DFT results

Within optB88-vdW, In5N2Sb3 [Imm2] is found to have a density of states within about 0.2 eV of the Fermi level of 0.256 states/eV per atom.

Within LAK, Ba2GeO4 [I4/mmm] is found to have an onset of strong absorption (10 per μm) of 4.479 eV, a reflectance at 589 nm of 12.08 %, a refractive index at 589 nm of 2.066, an extinction coefficient at 589 nm of 0.000, a refractive index at 193 nm of 2.328 and an extinction coefficient at 193 nm of 0.464. In the lab, Ba2GeO4 (orthorhombic, Pnma) shows a refractive index of 1.83 (at 589 nm, least principal value).

Sc2Co3Ir3B4 [P6/mmm] (+3.38% shear strain between [1-100] and [0001]) was studied in PBEsol+DMFT, where its largest lasting moment of a d shell in the paramagnet equals 0.268 μB, its largest instantaneous moment of a d shell equals 1.427 μB and its mass enhancement of the quasiparticles equals 1.315.

Within GGA-PBEsol, SrKAs [P4/nmm] is found to have a theoretical band gap of 0.84 eV.

α-TeVO4 ((100) plane strained biaxially by +0.5%) was studied in r²SCAN, where its lattice constant a equals 5.075 Å, its lattice constant b equals 4.955 Å, its lattice constant c equals 12.72 Å, its density equals 5.242 g/cm³, its mean distance to the nearest neighbour equals 1.844 Å and its shortest distance from V to its first shell of neighbours equals 1.708 Å. When TeVO4 (monoclinic beta, P21/c) is measured, a = 4.381, b = 13.509, c = 5.442 Å (300 K, synchrotron powder XRD, on the paper's own axes).

Lu2TeS [R3m] was studied in HSE06 (remark: without LO-TO splitting), where its highest zone-center phonon equals 302 cm-1.

CdNa2GeS4 [Pmn2_1] was studied in r²SCAN, where its electron effective mass equals 0.29 m_e.

Zn4Mg3Se7 [R3m] was studied in r²SCAN, where its volume equals 24.2 Å³/atom.